Computed values

compound & symmetry & case & functional & remark & maximum zone-center phonon frequency (no LO-TO splitting) [cm-1] & experimental value \\
\hline
indium gold phosphide (InAuP₂) & P4̄m2 & - & PW91 & without LO-TO splitting & 334 & - \\
CaSi2 & P-3m1 & on the lattice of BaSi2 & PBE & doubtful: differences from other cells or methods may come from unequal k-meshes, smearings or other settings; without LO-TO splitting & 345 & unstrained CaSi2 (layered Zintl phase, R-3m): highest zone-centre phonon = 415 cm⁻¹ (powder, Raman spectroscopy) \\
InS (indium monosulfide) & C2/m & -0.5% (001) biaxial strain & revPBE+D3(BJ) & without LO-TO splitting & 300 & unstrained InS (Pnnm): highest zone-centre phonon = 317.6 cm⁻¹ (single crystal, 300 K, Raman scattering) \\
TiSiO₄ (titanium orthosilicate) & I4₁md & - & SevenNet-0+D3(BJ) (machine-learned potential) & without LO-TO splitting & 893 & - \\
BrClK₂ & R3̄m & - & PBEsol & without LO-TO splitting & 148 & - \\
ZrSiO₄ (zirconium silicate) & F4̄3m & -1.5% (110) biaxial strain & PBEsol & without LO-TO splitting & 1060 & unstrained ZrSiO4 (zircon, tetragonal, I41/amd): highest zone-centre phonon = 1008 cm⁻¹ (Raman spectroscopy) \\
magnesium beryllium phosphide (MgBe₂P₂) & P3̄m1 & - & PBEsol & without LO-TO splitting & 526 & - \\
PbTi2ZrS6 & P4/mmm & - & PET-OMAD-S (machine-learned potential) & without LO-TO splitting & 421 & - \\
wurtzite zinc oxide & P6₃mc & - & revPBE+D3(BJ) & without LO-TO splitting & 547 & highest zone-centre phonon = 552 cm⁻¹ (the silent B1 mode, at 10 K, by inelastic neutron scattering, on a single crystal) \\
periclase (magnesium oxide) & - & - & PBEsol & without LO-TO splitting & 393 & highest zone-centre phonon = 396 cm⁻¹ (rocksalt, single crystal, 300 K, infrared spectroscopic ellipsometry) \\
rock-salt NaBr & Fm-3m & +2% uniaxial strain along [001] & SevenNet-0 (machine-learned potential) & without LO-TO splitting & 125 & NaBr (Fm-3m): highest zone-centre phonon = 135 cm⁻¹ (film, far-infrared transmission) \\
Ga2AlAs3 & P3m1 & -2.4% biaxial strain in the (10-10) plane, other dimensions held & PBE & without LO-TO splitting & 376 & - \\
Mg2ZnO3 & P-3m1 & -1.5% uniaxial strain along [0001], other dimensions held & PBEsol & without LO-TO splitting & 624 & - \\
CdAs₂ (cadmium diarsenide) & I4₁22 & +3% (001) biaxial strain & PW91 & without LO-TO splitting & 246 & - \\
orthorhombic ruthenium diboride & - & +2% axial strain along [001] at fixed cross-section & PBEsol & without LO-TO splitting & 835 & - \\
CoPtFe₂ intermetallic & P2/m & - & MACE-MPA-0 (machine-learned potential) & without LO-TO splitting & 229 & - \\
InGaSb2 & P3m1 & - & PET-OMAD-S (machine-learned potential) & without LO-TO splitting & 197 & - \\
hafnium zirconium nitride (HfZrN₂) & P6̄m2 & - & PET-OMat-S (machine-learned potential) & without LO-TO splitting & 625 & - \\
hexagonal diamond silicon & P6₃/mmc & +1.5% (0001) biaxial strain & PBEsol & without LO-TO splitting & 496 & unstrained Si (4-layer polytype, P63/mmc): highest zone-centre phonon = 516 cm⁻¹ (powder, Raman at room temperature) \\
PtSe2 & - & sheet, +0.5% uniaxial strain in its plane, at right angles to a shortest lattice vector & r2SCAN & without LO-TO splitting & 232 & - \\
CrMoAl8 & C2/m & - & PET-OMat-S (machine-learned potential) & without LO-TO splitting & 367 & - \\
ruthenium nickel silicide (RuNi₂Si) & Fm3̄m & - & MACE-MPA-0 (machine-learned potential) & without LO-TO splitting & 213 & - \\
zinc-blende GaAs & F-43m & +4.5% shear strain between [110] and [001] & bond-order (force field) & without LO-TO splitting & 306 & unstrained GaAs (F-43m): highest zone-centre phonon = 269.1 cm⁻¹ (polycrystal, 295 K, micro-Raman) \\
GeSSe & P21/m & - & PBE+D3(BJ) & without LO-TO splitting & 346 & - \\
tungsten molybdenum selenide (WMoSe₄) & - & 2D sheet & Stillinger-Weber (force field) & without LO-TO splitting & 392 & - \\
AgOSSb & P3m1 & - & MACE-MPA-0 (machine-learned potential) & doubtful: it relaxed to a cell whose proportions differ from the given one's by over 8%; without LO-TO splitting & 290 & - \\
Ga3PAs2 & Imm2 & - & PET-OMAD-S (machine-learned potential) & without LO-TO splitting & 351 & - \\
HfGeO₄ (hafnium germanate) & Cmmm & - & PET-OMat-S (machine-learned potential) & without LO-TO splitting & 772 & - \\
sinoite (disilicon dinitride oxide) & - & +2% [100] uniaxial strain & PBE & without LO-TO splitting & 1011 & - \\
GeSi₃ & P3m1 & - & PBE & without LO-TO splitting & 484 & Si0.75Ge0.25 (diamond-type random alloy, Fd-3m): highest zone-centre phonon = 502 cm⁻¹ (film, 300 K, Raman scattering) \\
scandium indium gallium oxide (Sc₂InGaO₆) & R3 & - & PBEsol & without LO-TO splitting & 634 & - \\
GeSiO4 & Cmmm & -1% biaxial strain in the (001) plane & rigid-ion Morse (force field) & without LO-TO splitting & 1021 & - \\